Computed values

crystal & symmetry & system & measured & functional & remark & result \\
\hline
Mo1 Si2 Ta2 Zr1 & Cm & - & - & r2SCAN+SOC & - & calculated bandgap 0.00 eV \\
ilmenite-type LiNbO$_3$ & R$\bar{3}$ & (11$\bar{2}$0) in-plane biaxial strain of -2% & unstrained LiNbO3 (R3c): smallest direct gap = 4.12 eV (optical absorption) & r2SCAN meta-GGA & - & calculated lowest direct bandgap 4.314 eV \\
Cl1 N1 Sr2 & R$\bar{3}$m & - & a = 3.889, c = 20.898 Å (diffraction) & r2SCAN meta-GGA & - & mass per unit volume 4.051 g/cm^3; ⟨d$_{NN}$⟩ 2.743 Å; a-axis length 3.889 Å; length of lattice vector c 21.10 Å; average Sr-site bond length (3 nearest neighbors) 2.615 Å \\
F6 Tl2 V1 & Fm$\bar{3}$m & uniaxial [111] strain of +1.6% & - & PBEsol+SOC & - & net magnetic moment μ 0.11 μB/atom \\
Li3 P2 Sb1 Sr3 & P$\bar{6}$2m & - & - & vdW-DF2 & - & B$_0$ 37 GPa \\
TlGaSSe & C2/m & +1.5% uniaxial strain along [100] & - & DD-r2SCANH & - & calculated lowest direct bandgap 1.419 eV \\
Hf1 Ir1 Ta1 Ti3 & R3m & - & - & r2SCAN+rVV10 & - & density of electronic states g(E) within roughly 0.4 eV on either side of the Fermi level 0.934 states/eV per atom \\
Al7 As5 P1 Sb1 & R3m & - & - & r2SCAN meta-GGA & - & conduction-band effective mass 0.33 m₀ \\
Ag2 Ge1 S3 & Cmc2$_1$ & - & band gap = 1.98 eV (optical absorption edge) & PBE0 & - & calculated bandgap 2.38 eV \\
Ti5Ru & Cmmm & +1% uniaxial strain along [100] & - & CHGNet 0.3.0 (machine-learned potential) & doubtful: it relaxed to a cell whose proportions differ from the given one's by over 8% & lowest ω$_{opt}$(Γ) (< 0 if imaginary) -62.18 cm⁻¹ \\
SrCa4O5 & C2/m & +0.8% biaxial strain in the (001) plane & - & r2SCAN meta-GGA & without LO-TO splitting & ω$_{max}$(Γ) 475 cm⁻¹ \\
In6P3AsSb2 & P3m1 & - & - & DFT (PBEsol) & without LO-TO splitting & ω$_{max}$(Γ) 310 cm⁻¹ \\